As measured, Eu1 Ge1 K1 S4 (P21) has a band gap of 1.71 eV. Eu1 Ge1 K1 S4 (space group #4) was studied in HSEsol, where its computed bandgap equals 1.0 eV.
Measurements on Br2 La1 S2 Sb1 (P21/c) find a volume of 28.48 Å³/atom (diffraction). Within HSEsol, Br2 La1 S2 Sb1 (space group #14) is found to have a cell volume per atom of 28 A^3/atom.
Within optB88-vdW, Ge1 In2 Na2 Se6 (space group #9) is found to have a lattice parameter a of 12.849 Å, a lattice parameter b of 8.141 Å, a length of lattice vector c of 12.974 Å and a β of 109.09 °.
In the lab, TbB2 (P6/mmm) shows a volume of 12.20 Å³/atom (diffraction). AlB2-type TbB2 was studied in optB88-vdW, where its cell volume per atom equals 12 A^3/atom.